## Ca2Bi2Se5 (P-3m1), on the lattice of Pb2Bi2Se5
HSE06 results
computed E_gap: 1.48 eV

## Lu2InGaO6 (P-6m2)
HSE06@PBE results
computed E_gap: 3.69 eV

## TaWS₂Se₂ (P3m1), (0001) plane strained biaxially by +2.4%
r2SCAN+D3(BJ) results
computed E_gap: 0.00 eV

## intermetallic MnCoPt₂ (Pmmm), -3.6% axial strain along [100] at fixed cross-section
PBEsol results
computed E_gap: 0.00 eV

## thortveitite-type In₂Si₂O₇, (100) plane strained biaxially by +0.75%
HSE06@PBE results
computed E_gap: 4.36 eV

## anatase-type ZrO₂, +1% uniaxial deformation along [001]
HSE06@PBE results
computed E_gap: 5.94 eV
observed: unstrained ZrO2 (phase not stated): band gap = 5.8 eV (indirect)

## Mg₄SSeTe₂ (Pm), P = 1.5 GPa
LDA results
computed E_gap: 1.72 eV

## Sr₂BiNbO₆ (strontium bismuth niobium oxide) (Pmm2)
r2SCAN+rVV10 results
computed E_gap: 1.55 eV

## WS₂ (tungsten sulfide) (P6₃/mmc), (0001) plane strained biaxially by -0.8%
GLLB-SC results
computed E_gap: 1.38 eV
observed: unstrained WS2 (2H, P63/mmc): band gap = 1.35 eV

## TaNbTe₄ (tantalum niobium telluride) (P6̄m2), (0001) plane strained biaxially by -1%
r2SCAN results
computed E_gap: 0.00 eV

## SnGe2Te3 (P-3m1), +2% biaxial strain in the (0001) plane
WC results
computed E_gap: 0.00 eV

## Pb₄GeSe₃Te₂ (Cm), at the lattice parameters of Pb₄SnSe₃Te₂
HSE06 results
computed E_gap: 0.77 eV

## BaTiO3 (Amm2), +2% biaxial strain in the (010) plane, other dimensions held
HSE06 results
computed E_gap: 3.70 eV
observed: unstrained BaTiO3 (tetragonal, P4mm): band gap = 3.3 eV

## ScAlN₂ (scandium aluminum nitride) (P3m1)
r2SCAN results
computed E_gap: 3.26 eV

## intermetallic AuCu₉In₂ (P3m1)
optB88-vdW results
computed E_gap: 0.00 eV

## PdInSn (Amm2), on the lattice of CuInSn
PBEsol results
computed E_gap: 0.00 eV